Simulation summary

Within r2SCAN, hexagonal CsPb(CO3)F in P-6m2 is found to have a calculated min. direct gap of 4.28 eV and a calculated SOC-corrected band gap of 3.27 eV. Experiment gives it a band gap of 4.1 eV (experimental value quoted from Tran et al. 2014). Within r2SCAN, rhombohedral SrCeN2 in R-3m is found to have a calculated min. direct gap of 1.52 eV. scheelite-type LiScF4 was studied in r2SCAN, where its calculated min. direct gap equals 7.01 eV. Within r2SCAN+U, monoclinic Ca2VWO6 in P2_1/c is found to have a calculated min. direct gap of 0.94 eV and a calculated SOC-corrected band gap of 0.81 eV. tetragonal RbNdTe4 in P4/nbm was studied in r2SCAN+rVV10 (remark: 4f levels left out), where its calculated min. direct gap equals 1.19 eV, its calculated SOC-corrected band gap equals 0.40 eV and its calculated direct band gap with SOC equals 1.13 eV. Within r2SCAN+rVV10, rhombohedral ordered Mg0.2Cd0.8Te in R3m is found to have a calculated min. direct gap of 1.40 eV and a calculated SOC-corrected band gap of 1.14 eV. Within r2SCAN, trigonal Rb3NaBe2F8 in P-3m1 is found to have a calculated min. direct gap of 7.85 eV. Within r2SCAN, tetragonal AgGa5Se4S4 in P-42m is found to have a calculated min. direct gap of 1.24 eV. Within r2SCAN, orthorhombic In3AsO7 in C222_1 is found to have a calculated min. direct gap of 1.77 eV. orthorhombic KNaSe in Pnma was studied in r2SCAN+rVV10, where its calculated min. direct gap equals 2.75 eV. Within r2SCAN, BaAl(BO3)F2 in P-62c is found to have a calculated min. direct gap of 7.35 eV. As measured, it has an optical gap of 7.52 eV (UV absorption edge). Within r2SCAN, CaZn2N2 in P-3m1 is found to have a calculated min. direct gap of 1.13 eV. In the lab, it shows a band gap of 1.9 eV (crystalline CaZn2N2, powder, 300 K, optical absorption). Cu2HgSiTeS3 in Cm was studied in r2SCAN, where its calculated min. direct gap equals 0.56 eV and its calculated SOC-corrected band gap equals 0.52 eV. Within r2SCAN+U, triclinic SrCaCo(PO4)2 in P-1 is found to have a calculated min. direct gap of 3.62 eV. mawbyite (PbFe2(AsO4)2(OH)2) was studied in r2SCAN+U, where its calculated min. direct gap equals 2.32 eV and its calculated SOC-corrected band gap equals 2.27 eV. β-PrZnPO in R-3m was studied in r2SCAN (remark: 4f levels left out), where its calculated min. direct gap equals 1.49 eV.